Computed values

* Ti2NbTa2C5 [R3m]: DFT (r2SCAN) density of states within about 0.4 eV of the Fermi level 0.294 states/eV per atom
* Sn2GeS2Se4 [Cm, #8], free-standing 2D crystal, 2-layer slab: DFT-LDA (remark: doubtful: the gap is so narrow that the bands may be inverted) hole mass (harmonic mean over directions) 0.341 m_e
* TiSi [Cmmm, #65]: DFT (PBE) (remark: doubtful: it includes the strain energy of another functional's geometry) formation energy -0.5 eV/atom; vs lab value: TiSi (orthorhombic, Pnma): formation enthalpy -39.2 kcal/mol, or -0.85 eV/atom
* ZnMgO2 [C2/m, #12], (100) surface, t_film = 6.4 Å: DFT (PBE) mean distance to the nearest neighbour 2.122 Å, distance between the film's outermost nuclei 4.369 Å, shortest distance between two atoms 2.077 Å
* Rh3Pb2Se2 [R-3m], neutral Se vacancy, 28-atom cell, from the pure elements: DFT (PBEsol) formation energy 2.5 eV
* cristobalite-type GeO2 [P41212, #92]: DFT (PBE) volume 16 Å³/atom; vs lab value: GeO2 (P42/mnm): volume 9.26 Å³/atom (diffraction)
* Bi2Ca [Cmcm, #63]: SevenNet-0 (machine-learned potential) volume 32 Å³/atom; vs lab value: volume 30.82 Å³/atom (diffraction)
* Ru2WZr3Si3 [Amm2, #38]: DFT (PBE) (remark: without LO-TO splitting) highest zone-center phonon frequency 401 cm-1